Computed values

La₂MnPtO₆ in R3̄ / r2SCAN / largest local moment: 3.84 μ_B / net magnetization: 0.00 T / energy by which FM order is favored over the best competing order: -59 meV per magnetic atom
PtBr2 in Pnnm / r2SCAN+D4, averaged at 300 K / avg. mh*: 1.86 m_e
Sc2WO6 in P212121 / r2SCAN / high-frequency dielectric constant: 4.87 / lowest optical phonon frequency at Γ: 56 1/cm / maximum zone-center phonon frequency with LO-TO splitting: 846 1/cm / average frequency of the IR-active modes: 236 1/cm
Mg₂OsSi in P6₃/mmc / r2SCAN / energy relative to competing phases: 17 meV per atom / density of states at the Fermi level: 0.58 per eV per atom
K₃VO(CO₃)(O₂)₂ in Cm / r2SCAN / formation energy per atom: -1.8 eV/atom
WO₂Cl₂ in Cc / r2SCAN+D4 / V/N: 21 Å³/atom
Pt2ZrSe6 in P-3m1 / r2SCAN+rVV10 / calculated band-gap energy: 0.2 eV
Sr₂NI in P3̄m1 / r2SCAN+rVV10 / magnetic moment: 0.0 Bohr magnetons per atom
CsBrF₄ in Immm / r2SCAN, of the electrons alone, at long wavelengths / index of refraction: 1.564 / optical birefringence: 0.221
MgTl₃ in Pm3̄m / PBEsol / ω_log: 3.8 meV / λL (clean limit): 36 nm / clean-limit coherence length: 211 nm / relative spread of the superconducting gap Δk across the Fermi surface: 22 % / electron–phonon coupling constant times mean square phonon energy: 49 meV²
NaSbTe₂ in R3̄m, temperature: 600, carriers: holes, doping: 19 / PBEsol / calculated band gap in the presence of spin-orbit coupling: 0.55 eV [measured: NaSbTe2 (alloy, Fm-3m): band gap = 0.47 eV]
MgHgO2 in P63/mmc, temperature: 300, bands: hse06, carriers: holes, doping: 19 / phonons at Γ and the response to a field (r2SCAN) / DC dielectric constant specified in the AMSET settings: 8.2 / effective polar phonon energy: 64 meV
ThZr₂GeO₈ in I4̄2m / r2SCAN / calculated Kane energy at the minimum direct band gap: 0.06 eV
Rb₂NaInO₃ in Cmme / HSE06 / V/N: 20 Å³/atom
ζ-V2O5 in C2/m / r2SCAN, of the electrons alone, at long wavelengths / optical birefringence: 0.420 / index of refraction: 2.260 [measured: V2O5 (Pmmn): refractive index = 2.42]
Sn₃SeS₂ in Pnma / r2SCAN (remark: without LO-TO splitting) / maximum zone-center phonon frequency (no LO-TO splitting): 279 1/cm
YbNiPF in P4/nmm / r2SCAN / magnetic moment: 0.0 Bohr magnetons per atom
ScAlCO in P63mc / r2SCAN / κL along the highest-κ direction at 300 K (r2SCAN, BTE): 27.70 W/m-K / Λ at κ_cum/κL = 0.5 (r2SCAN phonon BTE, 300 K): 55.6 nm / lattice contribution to the thermal conductivity at 300 K (directional average, single isotope per element, r2SCAN + BTE): 26.38 W/m-K / 4-phonon to total scattering rate ratio for heat-carrying modes (phonon BTE, r2SCAN, 300 K): 3 %
Na₄Al₃Ge₃O₁₂I sodalite, temperature: 300 / r2SCAN / κL along the highest-κ direction at 300 K (r2SCAN, BTE): 2.55 W/m-K / lattice contribution to the thermal conductivity at 300 K (directional average, single isotope per element, r2SCAN + BTE): 2.56 W/m-K / 4-phonon to total scattering rate ratio for heat-carrying modes (phonon BTE, r2SCAN, 300 K): 20 % / Λ at κ_cum/κL = 0.5 (r2SCAN phonon BTE, 300 K): 66.4 nm
Be₃B₃C₃N in P6₃/mmc, temperature: 300 / Boltzmann equation in PET-MAD, on a structure that the potential relaxed and DFT didn't / average phonon thermal conductivity at 300 K from Boltzmann transport with an ML potential: 63.88 W/m-K / directionally averaged lattice thermal conductivity κL of the isotopically pure crystal at 300 K from the phonon BTE with an ML potential: 66.10 W/m-K / avg. phonon linewidth/frequency (300 K, BTE, ML potential): 0.5 % / relative coherence contribution to the lattice thermal conductivity at 300 K (BTE, machine-learned potential): 1 % / four-phonon scattering fraction for heat-carrying phonons at 300 K (BTE, MLIP): 3 % / Λ at κ_cum/κL = 0.5 (MLP-based phonon BTE, 300 K): 83.9 nm
Pb₂SnF₆ in Pmc2₁ / HSE06 / calculated band-gap energy: 4.7 eV
KBaIrH₆ in F4̄3m / at 0 K, r2SCAN / largest component of the clamped Pockels tensor: 6.43 pm/V / highest clamped EO figure of merit n³r: 39.1 pm/V / maximum clamped electro-optic figure of merit n³r/ε (ε along the field): 5.28 pm/V
AuZnGe in F-43m / r2SCAN / hyperbolic bandwidth: 0.00 eV / chroma: 12 / perceptual lightness L*: 75 / a* value: 4 / b* value: -12 / lowest principal plasma energy: 7.06 eV
CaY₂Te₇ in Cmmm / r2SCAN+rVV10, from the optical spectrum / free-carrier plasma energy: 5.25 eV